Fe₂OF₃ [Amm2, No. 38] was studied in DFT-r2SCAN (remark: doubtful), where its magnetization M equals 1.5 μB/atom.
Within LAK, 6H-SiC [P6₃mc, No. 186] is found to have a conduction-band effective mass of 0.59 m_0. Measurements on SiC (P63mc) find an electron mass of 0.69 m_e (6H).
Within optB88-vdW, AlTa₃C₂ MAX phase (remark: doubtful: it includes the strain energy of another functional's geometry) is found to have a ΔE_f of -0.7 eV per atom.
ordered Ge₀.₂Si₀.₈C [P3m1, No. 156] (+1% biaxial strain in the (0001) plane) was studied in DFT-PBEsol, where its average volume per atom equals 11 Å3/atom.
Within DFT-r2SCAN, a sheet of W2SSe3 (+3% uniaxial strain in its plane, at right angles to a shortest lattice vector) is found to have a conduction-band effective mass of 0.31 m_0.
ZrAl3 [I4/mmm] (on the lattice of TiAl3) was studied in DFT-PBE, where its minimum optical phonon frequency ω_min at the Γ point (imaginary modes negative) equals 160.0 cm-1.
Within PBE+U, V₂Sr₅SbO₁₀ [Cm, No. 8] is found to have a lattice parameter a of 7.818 Å, a b-axis lattice constant of 7.782 Å, a length of lattice vector c of 9.652 Å and a conventional unit-cell parameter β of 113.9 °.
Within DFT-r2SCAN, RuNbO4 [Cmmm] (at 5 GPa) is found to have a mean density of states in a window of roughly ±0.2 eV centred on E_F of 0.541 states/eV per atom, a spin polarization near the Fermi level of -73.00 % and a max. atomic spin moment m_s of 0.894 μ_B.
Within DFT-HSE06, ScIn3N4 [Pm-3m] (-4.5% biaxial strain in the (001) plane) is found to have a computed energy gap of 1.3 eV.
Within DFT (LDA), CoB [Pnma, No. 62] (-0.8% biaxial strain in the (001) plane) is found to have an average volume per atom of 7 Å3/atom. In the lab, unstrained CoB (Pnma) shows a volume of 7.86 Å³/atom (diffraction).
Within DFT-PBE, ZnCoO₂ [R3̄m, No. 166] (started as R-3m) (remark: not the ground state; doubtful) is found to have a mean density of states in a window of roughly ±0.2 eV centred on E_F of 0.729 states/eV per atom.
Within DFT-PBE, SnSi5Ge6 [P-4m2] is found to have an average volume per atom of 23 Å3/atom.
CrAgO₂ [R3̄m, No. 166] (on the lattice of NaCrO2) was studied in DFT-r2SCAN, where its magnetization M equals 0.8 μB/atom.
Within DFT-PBEsol, ordered GaP₀.₂₅As₀.₇₅ [Amm2, No. 38] (-3% biaxial strain in the (001) plane) is found to have a minimum optical phonon frequency ω_min at the Γ point (imaginary modes negative) of 52.67 cm-1.
Within DFT-PBEsol, ordered Ga₀.₅Al₀.₅N [Pmmn, No. 59] is found to have a D_calc of 5.846 g/cm³, an average distance from each atom to its closest neighbor of 2.041 Å, a lattice parameter a of 2.927 Å, a b-axis lattice constant of 4.131 Å, a length of lattice vector c of 5.861 Å and a Ga-site bond length averaged over the 6 nearest neighbours of 2.093 Å.
β-Ag2Te [P21/c] (+0.8% biaxial strain in the (010) plane) was studied in SCAN (remark: doubtful), where its mean density of states in a window of roughly ±0.4 eV centred on E_F equals 0.060 states/eV per atom.
alpha-MoSi₂ (+1.5% biaxial strain in the (110) plane, other dimensions held) was studied in MACE-MPA-0 (machine-learned potential), where its E(ε) − E(0) equals 11.27 meV atom⁻¹ and its average of the two in-plane principal stresses (tension taken as positive) equals 8.520 GPa.
A two-dimensional crystal of SnNbS₄ was studied in WC (remark: doubtful: it includes the strain energy of another functional's geometry), where its ΔE_f equals -0.7 eV per atom.
Within DFT-PBE, SrCaSn2O6 [P4/mmm] is found to have a computed smallest direct gap of 1.580 eV.
Within PET-MAD-S 1.6 (machine-learned potential), Ni₂Zr₃CoSi₃ [P3m1, No. 156] (-2% biaxial strain in the (0001) plane) is found to have an E(ε) − E(0) of 6.386 meV atom⁻¹ and an average of the two in-plane principal stresses (tension taken as positive) of -3.076 GPa.
calcite-type SrCO3 [R-3c] (-1.5% uniaxial strain along [1-100]) was studied in DFT-r2SCAN, where its conduction-band effective mass equals 0.70 m_0.
Within DFT-PBEsol, Hf5CN4 [R-3m] is found to have a mean density of states in a window of roughly ±0.2 eV centred on E_F of 0.291 states/eV per atom.
Within CHGNet 0.3.0 (machine-learned potential), TaPV₂O₁₀ [Pm, No. 6] (remark: doubtful: it relaxed to a cell whose proportions differ from the given one's by over 8%) is found to have a minimum optical phonon frequency ω_min at the Γ point (imaginary modes negative) of -542.0 cm-1.
Within DFT-PBE, InTl [Fd3̄m, No. 227] is found to have a ΔE_f of 0.0 eV per atom.